First-principles data

Crystal	Space group	Case	Functional	Remark	Result	lab value
ZnCuCr₄Se₈	F4̄3m	-	DFT (PBEsol)	-	density of states within about 0.4 eV of the Fermi level 0.289 states/eV per atom; spin polarisation near the Fermi level 76.02 %; largest spin moment on one atom 2.667 μB; energy of mixing from CuCr2Se4 and ZnCr2Se4 in the Fd-3m structure 4.820 meV/atom	Cu0.5Zn0.5Cr2Se4 (alloy, Fd-3m): ordered moment = 2.49 μB (for Cr, low-temperature neutron diffraction)
Mg₂Sc₃Hf	P4/mmm	Cu replacing Mg, 1-in-8 replacement	r²SCAN+SOC	-	density of states within about 0.4 eV of the Fermi level 0.976 states/eV per atom	-
Y₂Cu₂Ga(010) surface	C2/c	t_film = 5.4 Å	r2SCAN meta-GGA	-	work function 3.23 eV	-
Zn₃S₂Se	P4̄m2	Bi replacing Se, 1-in-8 replacement	r2SCAN meta-GGA	-	substitution energy 3.14 eV	-
La₂Ir₂Cu(100) surface	Immm	t_film = 8.6 Å	HSE06 hybrid DFT	doubtful	density of states within about 0.2 eV of the Fermi level 0.535 states/eV per atom	-
Ir8Cu	I4/mmm	(100) surface, 16.2 Å film	HSE06 hybrid DFT	-	density of states within about 0.2 eV of the Fermi level 0.841 states/eV per atom	-
TiNi₂CuAl₂	Amm2	neutral Cu-on-Ti antisite, calculated in a cell of 24 atoms	r²SCAN+rVV10	-	density of states within about 0.4 eV of the Fermi level 0.568 states/eV per atom	-
BaBePH(112̄0) surface	P3m1	t_film = 13.9 Å	rVV10+SOC	-	calculated band gap 1.35 eV	-
Ta₂CN(112̄0) surface	P6̄m2	t_film = 4.5 Å	r2SCAN meta-GGA	-	work function 4.22 eV	-
In₂SbTe	P4/mmm	-	DFT (PBEsol)	-	density of states within about 0.4 eV of the Fermi level 0.390 states/eV per atom	-
tetragonal lead titanate	-	Au replacing Ti, 1-in-8 replacement	HSE06 hybrid DFT	-	calculated widest gap near the Fermi level 1.319 eV; calculated gap between filled and empty levels 1.319 eV; net spin moment of the cell 1 μB; largest spin moment on one atom 0.697 μB	-
Hf₂TaC₂N(112̄0) surface	P3m1	t_film = 8.0 Å	r2SCAN meta-GGA	-	mean distance to the nearest neighbour 2.150 Å; distance between the film's outermost nuclei 6.449 Å; shortest distance between two atoms 2.045 Å	-